{"compound": "Ba2HfTaO6", "space_group": "No. 123", "system": "-1% biaxial strain in the (110) plane", "method": "DFT (r2SCAN)", "lattice parameter a [Å]": 5.829, "c [Å]": 4.089, "crystallographic density D_x [g/cm3]": 8.727, "avg. NN distance r_NN [Å]": 2.205, "minimum first-shell distance around O [Å]": 2.012, "longest center-to-vertex distance in the O coordination polyhedron [Å]": 2.105}
{"compound": "C26H8F4N4S2", "space_group": "P21/c", "method": "HSE06+D3", "lattice parameter a [Å]": 7.910, "b [Å]": 7.129, "c [Å]": 18.91, "crystallographic density D_x [g/cm3]": 1.629, "avg. NN distance r_NN [Å]": 1.239, "interaxial angle β in the conventional cell [°]": 99.25, "measured": "a = 7.961, b = 7.08, c = 19.113 Å (single crystal, 294 K, single-crystal X-ray diffraction, on the paper's own axes)"}
{"compound": "Hf2Ni2Zn3", "space_group": "C2/m", "method": "DFT (r2SCAN)", "lattice parameter a [Å]": 8.849, "b [Å]": 4.042, "c [Å]": 6.224, "crystallographic density D_x [g/cm3]": 10.72, "avg. NN distance r_NN [Å]": 2.489, "interaxial angle β in the conventional cell [°]": 111.1}
{"compound": "MoAs2", "space_group": "No. 36", "system": "-2% biaxial strain in the (001) plane", "method": "DFT (r2SCAN)", "lattice parameter a [Å]": 3.211, "b [Å]": 11.53, "c [Å]": 5.403, "crystallographic density D_x [g/cm3]": 8.161, "avg. NN distance r_NN [Å]": 2.451, "minimum first-shell distance around As [Å]": 2.398}
{"compound": "SbAlCl6", "space_group": "No. 12", "system": "+1% biaxial strain in the (010) plane", "method": "HSE06+D3", "lattice parameter a [Å]": 14.77, "b [Å]": 11.47, "c [Å]": 6.560, "crystallographic density D_x [g/cm3]": 2.306, "avg. NN distance r_NN [Å]": 2.206, "minimum first-shell distance around Sb [Å]": 2.317}
{"compound": "corundum-type In2O3", "space_group": "R-3c", "system": "-4.5% uniaxial strain along [1-100]", "method": "hybrid DFT (HSE06)", "lattice parameter a [Å]": 5.340, "c [Å]": 14.82, "crystallographic density D_x [g/cm3]": 7.336, "avg. NN distance r_NN [Å]": 2.105, "minimum first-shell distance around In [Å]": 2.105, "longest center-to-vertex distance in the In coordination polyhedron [Å]": 2.274, "measured": "unstrained In2O3 (hexagonal, R-3c): density 7.311 g/cm³; unstrained In2O3 (rhombohedral, R-3c): a = 5.478, c = 14.51 Å"}
{"compound": "Ca2MgRhO6", "space_group": "No. 148", "system": "-3.6% biaxial strain in the (0001) plane", "method": "DFT (r2SCAN)", "remark": "not the ground state", "lattice parameter a [Å]": 5.306, "c [Å]": 13.54, "crystallographic density D_x [g/cm3]": 4.579, "avg. NN distance r_NN [Å]": 1.982, "minimum first-shell distance around Ca [Å]": 2.281, "longest center-to-vertex distance in the Ca coordination polyhedron [Å]": 2.281}
{"compound": "Ti2PtNiGe2", "space_group": "R3m", "method": "DFT (r2SCAN)", "lattice parameter a [Å]": 4.094, "c [Å]": 20.12, "crystallographic density D_x [g/cm3]": 8.441, "avg. NN distance r_NN [Å]": 2.458}
{"compound": "Hf2Ir3Ni3", "space_group": "Pmmm", "system": "+1.5% biaxial strain in the (010) plane", "method": "DFT (r2SCAN)", "lattice parameter a [Å]": 3.911, "b [Å]": 3.814, "c [Å]": 7.675, "crystallographic density D_x [g/cm3]": 16.10, "avg. NN distance r_NN [Å]": 2.698, "minimum first-shell distance around Ir [Å]": 2.686}
{"compound": "Pd8Ga6SnGe", "space_group": "R3", "system": "+0.5% biaxial strain in the (0001) plane", "method": "DFT (r2SCAN)", "lattice parameter a [Å]": 7.047, "c [Å]": 17.21, "crystallographic density D_x [g/cm3]": 9.834, "avg. NN distance r_NN [Å]": 2.567, "minimum first-shell distance around Pd [Å]": 2.545, "longest center-to-vertex distance in the Pd coordination polyhedron [Å]": 3.144}
{"compound": "Ga2AlB2P5", "space_group": "No. 160", "system": "R3m order with 14% unlike pairs", "method": "DFT (r2SCAN)", "lattice parameter a [Å]": 3.604, "c [Å]": 44.76, "crystallographic density D_x [g/cm3]": 3.393, "avg. NN distance r_NN [Å]": 2.137}
{"compound": "high-temperature BaSiO3", "system": "-2.4% biaxial strain in the (001) plane", "method": "DFT (r2SCAN)", "lattice parameter a [Å]": 4.477, "b [Å]": 5.483, "c [Å]": 12.76, "crystallographic density D_x [g/cm3]": 4.525, "avg. NN distance r_NN [Å]": 1.813, "minimum first-shell distance around Ba [Å]": 2.603, "measured": "BaSiO3 (P212121): a = 4.585, b = 5.619, c = 12.45 Å (powder XRD, on the paper's own axes); unstrained BaSiO3 (orthorhombic, P212121): density 4.399 g/cm³ (298 K)"}
{"compound": "AgZnAsO4", "space_group": "No. 82", "method": "hybrid DFT (HSE06)", "lattice parameter a [Å]": 5.046, "crystallographic density D_x [g/cm3]": 4.860, "avg. NN distance r_NN [Å]": 1.833}
{"compound": "CaSn2Te3", "space_group": "No. 164", "system": "-2% biaxial strain in the (0001) plane", "method": "hybrid DFT (HSE06)", "lattice parameter a [Å]": 4.422, "c [Å]": 11.32, "crystallographic density D_x [g/cm3]": 5.721, "avg. NN distance r_NN [Å]": 3.171, "minimum first-shell distance around Sn [Å]": 3.163, "longest center-to-vertex distance in the Sn coordination polyhedron [Å]": 3.181}
{"compound": "GeCl3F3Si", "space_group": "No. 12", "system": "at 1 GPa", "method": "HSE06+D3", "lattice parameter a [Å]": 12.85, "b [Å]": 9.341, "c [Å]": 5.956, "crystallographic density D_x [g/cm3]": 2.458, "avg. NN distance r_NN [Å]": 1.859, "minimum first-shell distance around Si [Å]": 2.001}
{"compound": "Sc6S2Se2Te5", "space_group": "No. 12", "system": "at 1.5 GPa", "method": "HSE06+D3", "lattice parameter a [Å]": 20.37, "b [Å]": 3.926, "c [Å]": 10.09, "crystallographic density D_x [g/cm3]": 4.803, "avg. NN distance r_NN [Å]": 2.669, "minimum first-shell distance around Sc [Å]": 2.445}